Simulation summary

Crystal  Space group  System  Method  Remark  Result  experiment
orthorhombic BaSrZr₂O₆  Pmm2  -3% axial strain in the [100] direction  GGA-PBEsol  -  volume per atom 14.2 Å^3/atom  -
orthorhombic AuCoSe₂  Amm2  -  GGA-PBE  -  net magnetic moment μ 0.51 μB per atom  -
tetragonal CoCu₂Al  P4/mmm  with the lattice vectors of RuCu₂Al  GGA-PBE  -  mean density of states in a window of roughly ±0.2 eV centred on EF 0.963 states/eV per atom; average electron speed at the Fermi level 2.542 10⁵ m/s; spin polarization near the Fermi level -61.69 %; maximum atom-resolved spin moment 1.426 Bohr magnetons  -
cubic antiperovskite Ba₃NAs  -  +1% uniaxial deformation along [111], cell otherwise fixed  DFT-LDA  -  strain energy 0.741 meV per atom; σ_uniaxial (tensile > 0) 0.776 GPa  -
tetragonal SrAl₂ZrO₆  I4̄2m  -  MACE-MPA-0+D3(BJ) (machine-learned potential)  without LO-TO splitting  highest Γ-point phonon frequency 754 cm⁻¹  -
hexagonal Na₂Hg₂CS  P6̄m2  -  DFT-LDA  -  theoretical VBM–CBM gap 0.00 eV  -
hexagonal TaZrN₂  P6̄m2  with the lattice vectors of HfZrN₂  GGA-PBEsol  -  theoretical VBM–CBM gap 0.00 eV  -
orthorhombic RePtS₂Te₂  Imm2  (100) in-plane biaxial strain of -1%  PET-OMat-S (machine-learned potential)  -  volume per atom 24.0 Å^3/atom  -
wolframite-type iron tungstate  -  -  r²SCAN  -  net magnetic moment μ 0.67 μB per atom  -
rock-salt scandium nitride  -  (001) in-plane biaxial strain of +3%  GGA-PBEsol  -  lowest zone-center optical phonon frequency (negative if imaginary) 200.3 cm⁻¹  -
tetragonal LaBiTi₂O₆  P4/mmm  4 GPa  LAK  -  mean density of states in a window of roughly ±0.2 eV centred on EF 0.636 states/eV per atom  -
monoclinic Ga₄Al₃As₇  Cm  Cm configuration, 48% heteroatomic pairs  r²SCAN  -  formation energy per atom -0.53 eV atom⁻¹  -
CsRbMnCl4  I4mm  spins alternating (001) planes  PBE0  -  maximum atom-resolved spin moment 4.596 Bohr magnetons  -
HfZrO4  P21/m  -1% biaxial strain in the (001) plane  GGA-PBEsol  -  volume per atom 10.8 Å^3/atom  -
Sc₂Se₂Te  -  ultrathin sheet, in-plane εxx = εyy = -1.5%  GGA-PBE  -  hole effective mass (harmonic mean over directions) 0.258 m₀; strain energy 3.984 meV per atom; mean in-plane 2D stress (positive = tensile) -1.554 N/m  -
trigonal ZrMoS₄  P3m1  -  rev-vdW-DF2  -  mass density 4.341 g/cm³; average nearest-neighbour interatomic distance 2.494 Å; unit cell dimension a 3.448 Å; c 23.43 Å; mean Mo-site bond distance (CN = 6) 2.463 Å  -
Ge₂PBr  -  ultrathin sheet, in-plane εxx = εyy = -1%  GGA-PBEsol  without LO-TO splitting  highest Γ-point phonon frequency 375 cm⁻¹  -
PtAsF  -  ultrathin sheet, ΔL/L0 = +3% along the in-plane direction orthogonal to a shortest lattice vector, other dimensions clamped  GGA-PBEsol  -  strain energy 4.246 meV per atom; uniaxial stress as force per unit width (positive for tension) 1.506 N/m  -
LaZrAl8  C2/m  -  r²SCAN  -  formation energy per atom -0.22 eV atom⁻¹  -
L12 MnPt₃  Pm3̄m  -  GGA-PBE  -  C44 117.9 GPa; maximum atom-resolved spin moment 3.833 Bohr magnetons; Poisson's ratio from the Hill-averaged bulk and shear moduli 0.324; longitudinal acoustic velocity (polycrystalline average) 4.349 km s⁻¹; transverse sound velocity vt of the polycrystalline aggregate 2.220 km s⁻¹; θD^el 299.1 K  ordered moment 3.6 μB (for Mn)
Bi4AsTe4I  C2/m  -  r2SCAN+D4  doubtful: so small a gap may close between the k-points  theoretical VBM–CBM gap 0.06 eV  -
BiTiO3  R3m  -  GGA-PBE  -  mass density 7.819 g/cm³; average nearest-neighbour interatomic distance 2.045 Å; unit cell dimension a 5.663 Å; c 6.994 Å; mean Ti-site bond distance (CN = 6) 2.014 Å  -
BVSi2  R3m  -  GGA-PBE  -  mean density of states in a window of roughly ±0.2 eV centred on EF 0.453 states/eV per atom; average electron speed at the Fermi level 4.608 10⁵ m/s  -
trigonal ordered Ga₀.₅Al₀.₅Sb  P3m1  -1.5% axial strain in the [112̄0] direction  GGA-PBEsol  doubtful: the gap is so narrow that the bands may be inverted  electron band mass 0.04 m₀  -
rhombohedral Zr₂FePt₃  R3̄m  -  r²SCAN  doubtful  theoretical VBM–CBM gap 0.00 eV  -
Gd2EuPd9As6  C2/m  -  PBE+U  -  formation energy per atom -0.77 eV atom⁻¹  -
tetragonal Ru₂MoSi₆  I4/mmm  -  DFT-LDA  -  mean density of states in a window of roughly ±0.2 eV centred on EF 0.524 states/eV per atom  -
Pb2STe  C2/m  -  GGA-PBE  -  mean Pb-site bond distance (CN = 4) 3.048 Å  -
tetragonal Mo₂Ag₂Cu  I4mm  -  EAM (force field)  doubtful: it relaxed to a cell whose proportions differ from the given one's by over 8%  bulk modulus B0 122 GPa  -
orthorhombic FeCoNi₂  Pmma  -  revPBE  -  mean density of states in a window of roughly ±0.2 eV centred on EF 0.773 states/eV per atom; spin polarization near the Fermi level -61.08 %; maximum atom-resolved spin moment 2.788 Bohr magnetons  -
NaSn2  I4/mmm  -  SevenNet-0 (machine-learned potential)  -  volume per atom 27.9 Å^3/atom  NaSn2 (C2/m): volume 28.91 Å³/atom (150 K, diffraction)
MnFe3  P4/mmm  -  DFT-LDA  -  mass density 8.913 g/cm³; average nearest-neighbour interatomic distance 2.377 Å; unit cell dimension a 2.734 Å; c 5.545 Å; minimum nearest-neighbour distance for Fe 2.376 Å  -